triclinic SnAu2H8 (P-1) by rev-vdW-DF2 → calculated band gap 0.00 eV
tetragonal Na2InAlSe4 (I-4) by PET-OMat-S (machine-learned potential) → bulk modulus 27 GPa
V2TiSi2C5 (P3m1), +0.5% biaxial strain in the (0001) plane by r2SCAN → strain normal to the (0001) plane -0.329 %
γ-Cu9In4, at 5 GPa by r2SCAN → calculated band gap 0.00 eV
orthorhombic Cu4Mg2SiGeS8 (Amm2) by MS1 → hole mass (harmonic mean over directions) 0.664 m_e
monoclinic Ga5Sb3As2 (C2) by PBEsol (remark: doubtful: the gap is so narrow that the bands may be crossed or inverted) → calculated smallest direct gap 0.090 eV
monoclinic Sr3MoO6 (C2/m), uniaxial [010] strain of -0.75% by HSE06 → lattice constant a 10.08 Å, lattice constant b 5.853 Å, lattice constant c 5.982 Å, density 5.122 g/cm³, mean distance to the nearest neighbour 2.085 Å, shortest distance from Mo to its first shell of neighbours 1.912 Å
rhombohedral MgBe2Zn2S5 (R3m), ε_biax = -2% in the (10-10) plane by HSE06 → lattice constant c 45.03 Å, density 3.129 g/cm³, mean distance to the nearest neighbour 2.196 Å, shortest distance from Be to its first shell of neighbours 2.059 Å, longest distance from Be to its first shell of neighbours 2.253 Å, strain normal to the (10-10) plane 1.773 %
monoclinic C2H6Zn (P21/c), at 2 GPa by HSE06+D3(BJ) → calculated smallest direct gap 5.503 eV
orthorhombic RuNiCu (Imm2), uniaxial [010] strain of +0.8% by TPSS → density of states within about 0.2 eV of the Fermi level 1.487 states/eV per atom, mean Fermi velocity 2.055 10⁵ m/s
RbYIn2Cl6 (R3) by PBEsol → energy of formation -1.66 eV per atom
tetragonal Zr3RuZn2 (I4/mmm), I4/mmm ordering, 67% unlike pairs by SG4 (remark: doubtful: it includes the strain energy of another functional's geometry) → energy of formation -0.34 eV per atom
La3CP (Cmcm) by PBEsol → volume 23.4 Å³ per atom
P (P42/mnm) by r2SCAN+rVV10 → calculated band gap 0.00 eV [measured: P (black phosphorus (orthorhombic), Cmce): band gap = 0.33 eV (4.4 K, scanning tunneling spectroscopy)]
Zn2STe (R3m) by PET-OMAD-S (machine-learned potential) (remark: without LO-TO splitting) → top optical phonon 296 cm⁻¹
monoclinic In5GaP3As3 (Cm) by PBEsol → volume 25.8 Å³ per atom
triclinic C4H5N3O5 (P-1) by HSE06+D3(BJ) → calculated smallest direct gap 3.881 eV
monoclinic BaSBr (C2/m) by PBEsol → energy of formation -1.80 eV per atom
monoclinic MgSbTe2I (C2/m) by r2SCAN → energy of formation -0.66 eV per atom
trigonal Ac2S2Te (P-3m1) by r2SCAN → lowest optical phonon at the zone centre (negative if imaginary) 60.55 cm⁻¹
C10H8Cl2CuI2N2 (P-1) by HSEsol (remark: doubtful) → mean electron mass 2.90 electron masses
orthorhombic Ti2Br5F (Amm2) by rVV10 → volume 27.1 Å³ per atom
orthorhombic CdZnTe2 (Amm2) by HSE06 → density of states within about 0.2 eV of the Fermi level 0.167 states/eV per atom, mean Fermi velocity 5.521 10⁵ m/s
monoclinic Na2ScTiO4 (P2/m), ε_biax = +1.6% in the (001) plane by r2SCAN → volume 11.5 Å³ per atom
tetragonal LaZrPd6 (P4/mmm) by r2SCAN-L → volume 17.6 Å³ per atom
rhombohedral COSe (R3m), with the lattice vectors of COS by QSGW → calculated smallest direct gap 7.972 eV
orthorhombic Ti4MoGeSi2 (Cmmm) by LDA (remark: doubtful: it includes the strain energy of another functional's geometry) → energy relative to the Imm2 order -55.32 meV/atom
rhombohedral MgPb5Se6 (R32) by r2SCAN0 → calculated smallest direct gap 2.644 eV, median energy of the optical transitions 4.904 eV
rhombohedral Sn3PtS7Te (R3m), uniaxial [0001] strain of +2% by WC → calculated smallest direct gap 0.488 eV
hexagonal InGeP (P63mc) by MS2 → calculated band gap 0.00 eV
trigonal Zn8S5Se2Te (P3m1) by PET-OMAD-S (machine-learned potential) → volume 21.0 Å³ per atom
rhombohedral CoCu6 (R-3) by HISS → density of states within about 0.2 eV of the Fermi level 0.227 states/eV per atom, spin polarisation near the Fermi level -3.85 %, largest spin moment on one atom 1.981 μB